Computed values

With rev-vdW-DF2, we obtain for orthorhombic CsCu2S2 (space group #58) a magnetization M of 0.0 μB per atom.

With r2SCAN, we obtain for cubic K2CoInH6 (space group #225) a highest hole effective mass in any crystal direction of 0.20 mₑ, an energy separation to the next band at the valence band maximum of 0.75 eV, a minimum energy separation to the next conduction band for states near the CBM of 0.00 eV, a minimum splitting between the top two valence bands near the VBM of 0.65 eV and a Nv*K* (electrons) of 54.9.

Measurements on TlNO3 (Pnma) find a volume of 15.61 Å³/atom (300 K, diffraction). Calculations on TlNO3 (space group R3m) with r2SCAN yield an atomic volume of 17 Å³ per atom.

Calculations on CaLaBi (space group I4/mmm) with anisotropic Eliashberg theory in PBEsol yield a superconducting critical temperature Tc (anisotropic Migdal–Eliashberg) of 0.0 K.